DFT results

crystal & space group & system & functional & remark & result & experiment \\
\hline
Cd5TaSc4 & No. 123 & - & PBEsol+SOC & - & average DOS within approximately ±0.2 eV of the Fermi level 0.962 states/eV per atom & - \\
Ni5Y2Si2 & No. 123 & - & HSE06 hybrid DFT & - & stiffness matrix element C33 178.0 GPa; stiffness matrix element C44 75.65 GPa; Poisson's ratio (Hill) 0.324; longitudinal acoustic velocity (polycrystalline average) 5.468 km s⁻¹; shear sound speed (polycrystalline) 2.791 km s⁻¹; Debye characteristic temperature from elastic data 381.6 K & - \\
B2PAs & No. 160 & +2.4% equibiaxial strain in (10-10) & GLLB-SC & - & hole effective mass (harmonic mean over directions) 0.259 m_e & - \\
NiCo3 & No. 187 & - & TPSS & - & total magnetic moment per atom 1.40 μ_B/atom & - \\
Al2MoNb3C2 & No. 156 & - & HSE12s & without LO-TO splitting & highest optical phonon frequency at Γ 672 1/cm & - \\
NbTi3C2N2 & No. 166 & under 9 GPa & WC & - & average DOS within approximately ±0.2 eV of the Fermi level 0.361 states/eV per atom & - \\
Pb4MgSSe4 & No. 87 & -0.5% equibiaxial strain in (001) & SG4 & - & electron band mass 0.19 m_e & - \\
MgCd4Zn3Te8 & P3m1 & - & DFT-LDA & - & electron band mass 0.06 m_e & - \\
Sc5Fe4Cu & P4/mmm & - & PET-OMat-S (machine-learned potential) & - & volume per atom 15.6 Å3/atom & - \\
B2 CoFe & Pm-3m & - & AM05 & - & total magnetic moment per atom 2.25 μ_B/atom & net moment = 2.42 μB/atom (at room temperature, by vibrating sample magnetometry, on an annealed powder) \\
Al4Zr2Y & No. 139 & - & r2SCAN meta-GGA & - & calculated energy band gap 0.00 eV & - \\
IrWNb2O8 & No. 44 & - & r2SCAN meta-GGA & - & volume per atom 11.5 Å3/atom & - \\